Simulation summary

Cd2SiTe4 (I-42m) | DFT-HSE06 | computed smallest direct gap: 2.365 eV | hole mass (harmonic mean over directions): 0.511 m_e
CdSe4TeZn4 (R3m) | DFT-HSE06 | computed smallest direct gap: 0.680 eV
BiLi3O4 (I-43m), lattice parameters set to Li3NbO4 values | GW (G₀W₀@r2SCAN) | computed smallest direct gap: 3.868 eV | median energy of the optical transitions: 10.35 eV
BaP3 (P21/c) | rMS-RPBEl | computed smallest direct gap: 1.851 eV
Pb5SnS3Te3 (P3m1), +1.2% uniaxial strain along [0001] | DFT-HSE06 | computed smallest direct gap: 0.811 eV | energy relative to the unstrained cell: 0.654 meV/atom | uniaxial stress, positive in tension: 0.541 GPa
HgI (I4/mmm) | HSE06+D3 | computed smallest direct gap: 2.758 eV
Sc2Te3 (R-3c) | DFT-r2SCAN | computed smallest direct gap: 0.717 eV
TeS2 (R-3m) | r2SCANh | computed smallest direct gap: 0.971 eV
ordered ZnP0.5As1.5 (Cmc21) | vdW-DF3-opt2 | computed smallest direct gap: 0.385 eV
rhombohedral double perovskite Ba2BiO6Ta | DFT-HSE06 | computed smallest direct gap: 3.586 eV; vs lab value: Ba2BiO6Ta (R-3): band gap 3.2 eV (film, 40 nm, optical absorption)
AlAs4B3 (R3m), uniaxially strained by +3% along [1-100] | DFT-r2SCAN | computed smallest direct gap: 0.776 eV
ILaSe (Pnma) | DFT-HSE06 | computed smallest direct gap: 3.899 eV
Mg2N4SiSn (I-4), uniaxially strained by -1% along [001] | DFT-PBEsol | computed smallest direct gap: 2.440 eV
C4HfSiTi2 (P3m1) | r2SCAN-L | computed smallest direct gap: 1.024 eV
C20H16Br2 (P-1), (001) in-plane biaxial strain of -1.6% | r2SCAN+D3(BJ) | computed smallest direct gap: 3.396 eV
Mg2CdZn2Se5 (I-4m2), on the lattice of Mg2CdZn2S5 | DFT-HSE06 | computed smallest direct gap: 3.224 eV